{"compound": "orthorhombic potassium niobium oxide (KNbO3)", "space_group": "Amm2, No. 38", "system": "started as Amm2", "method": "GGA-PBEsol", "mean atomic volume [Å3/atom]": 12.8, "experiment": "volume = 12.94 Å³/atom (diffraction)"}
{"compound": "orthorhombic GeHgNa2O4", "space_group": "Pmm2, No. 25", "method": "revPBE", "mean atomic volume [Å3/atom]": 12.8}
{"compound": "rhombohedral S2SnZn", "space_group": "R3m, No. 160", "system": "+1.2% biaxial strain in the (0001) plane", "method": "rev-vdW-DF2", "mean atomic volume [Å3/atom]": 25.1}
{"compound": "tetragonal Ca2O6SnZr", "space_group": "I4/m, No. 87", "method": "SevenNet-0 (machine-learned potential)", "mean atomic volume [Å3/atom]": 13.3}
{"compound": "orthorhombic CoFe2Mn", "space_group": "Cmmm, No. 65", "system": "+3% biaxial strain in the (100) plane", "method": "PET-OMat-S (machine-learned potential)", "mean atomic volume [Å3/atom]": 11.6}
{"compound": "trigonal Cd3Hg3S4Se2", "space_group": "P3m1, No. 156", "method": "PET-OMAD-S (machine-learned potential)", "mean atomic volume [Å3/atom]": 26.1}
{"compound": "rhombohedral FeNiPdPt", "space_group": "R3m, No. 160", "system": "+2% biaxial strain in the (10-10) plane", "method": "GGA-PBEsol", "mean atomic volume [Å3/atom]": 13.4}
{"compound": "monoclinic ordered SnSe1.25S0.75", "space_group": "Cm, No. 8", "system": "-2% biaxial strain in the (010) plane", "method": "GGA-PBEsol", "mean atomic volume [Å3/atom]": 24.5}
{"compound": "orthorhombic AlGaInSb3", "space_group": "Imm2, No. 44", "method": "DFT-LDA", "mean atomic volume [Å3/atom]": 30.2}
{"compound": "orthorhombic CrN2V", "space_group": "Pmm2, No. 25", "method": "GGA-PBEsol", "mean atomic volume [Å3/atom]": 8.1}
{"compound": "tetragonal GeHfN2", "space_group": "P4/mmm, No. 123", "method": "GGA-PBEsol", "mean atomic volume [Å3/atom]": 11.5}
{"compound": "tetragonal PdPtW6", "space_group": "P4/mmm, No. 123", "method": "PET-OMat-S (machine-learned potential)", "mean atomic volume [Å3/atom]": 15.9}